DFT results

1. GeSi6 [R3m], (0001) in-plane biaxial strain of +1%: TPSS orientationally averaged effective hole mass (harmonic average) 0.226 m_0
2. Ag2CuAl9 [P4/mmm]: EAM (force field) B_0 99 GPa
3. Sr2HfNbO6 [P4/mmm]: DFT (PBE) heat of formation -3.10 eV/atom
4. 4H-SiC: PBEsol+D3(BJ) calculated bandgap energy 2.11 eV [experiment: band gap = 3.28 eV (4H)]
5. Cd2TeSe [P-4m2], (001) in-plane biaxial strain of -4.5%: DFT (PBE) lattice parameter a 4.320 Å, length of lattice vector c 6.750 Å, density ρ 5.686 g/cm^3, mean nearest-neighbour (NN) spacing 2.710 Å, d_min(Te–first shell) 2.808 Å, longest Te–neighbour distance in the first coordination sphere 2.808 Å
6. HfV3O8 [Cm]: DFT (PBEsol) mean atomic volume 11.9 Å3/atom
7. KBi4O6I [P6/mmm]: DFT (r2SCAN) heat of formation -1.22 eV/atom
8. zinc-blende SiGe, P = 2 GPa: DFT (PBE) (remark: without LO-TO splitting) top zone-centre optical mode 407 cm^-1 [experiment: Si0.5Ge0.5 (diamond-type random alloy, Fd-3m): highest zone-centre phonon = 490 cm⁻¹ (film, 300 K, Raman scattering)]
9. WRu3O8 [P2/m]: optB86b-vdW calculated bandgap energy 0.00 eV
10. Sr2FePtO6 [P4/mmm]: LDA (VWN) D(E) averaged from about 0.2 eV below to about 0.2 eV above E_F 0.518 states/eV per atom, spin polarization near E_F -21.23 %, largest atomic spin magnetic moment 2.943 μ_B
11. w-BN: DFT (PBEsol) density ρ 3.502 g/cm^3, mean nearest-neighbour (NN) spacing 1.560 Å, lattice parameter a 2.542 Å, length of lattice vector c 4.204 Å, average distance from the B site to its 4 nearest neighbors 1.563 Å [experiment: density = 3.48 g/cm³ (wurtzite, 300 K), a = 2.553, c = 4.228 Å (wurtzite, XRD)]
12. GdLuBr6, 2D form: hybrid DFT (HSE06) largest atomic spin magnetic moment 6.864 μ_B
13. Sr2ZrRuO6 [P4/mmm]: DFT (PBEsol) (remark: doubtful: it includes the strain energy of another functional's geometry) heat of formation -2.57 eV/atom
14. WMoS2Se2 [P-6m2]: PBE+D3(BJ) B_0 61 GPa
15. PdNiB2 [Pmn21]: PET-OMat-S (machine-learned potential) lowest optical phonon frequency at Γ (imaginary shown as negative) 115.1 cm^-1
16. wurtzite CdS: DFT (r2SCAN) mean atomic volume 25.5 Å3/atom [experiment: volume = 25.12 Å³/atom (diffraction)]
17. bcc Fe [Im-3m]: PW91 net magnetization 2.09 μ_B/atom [experiment: saturation moment per atom = 2.22 μB (magnetization)]
18. B4N3P [Imm2]: GFN1-xTB (tight binding) lowest optical phonon frequency at Γ (imaginary shown as negative) -319.4 cm^-1
19. hexagonal close-packed Pd, (10-10) in-plane biaxial strain of +2%: DFT (r2SCAN) D(E) averaged from about 0.2 eV below to about 0.2 eV above E_F 1.998 states/eV per atom, average Fermi velocity 2.836 10⁵ m/s, mean biaxial stress (tension positive) 3.487 GPa
20. YMn2Ge2C [P4/mmm], with the lattice vectors of LaMn2Ge2C: DFT (PBE) D(E) averaged from about 0.2 eV below to about 0.2 eV above E_F 0.693 states/eV per atom, spin polarization near E_F -11.58 %, largest atomic spin magnetic moment 0.915 μ_B
21. Mo2SSeTe2 [P3m1]: TPSS (remark: doubtful: it includes the strain energy of another functional's geometry) heat of formation -0.47 eV/atom
22. Bi2RuFeO6 [R3]: DFT (PBEsol) mean atomic volume 12.1 Å3/atom
23. EuAgNiP2 [I-4m2]: DFT (PBEsol) (remark: doubtful) D(E) averaged from about 0.2 eV below to about 0.2 eV above E_F 0.606 states/eV per atom, spin polarization near E_F 60.75 %
24. Cu2Mn2AsSb [P4mm]: PET-OMat-S (machine-learned potential) heat of formation 0.07 eV/atom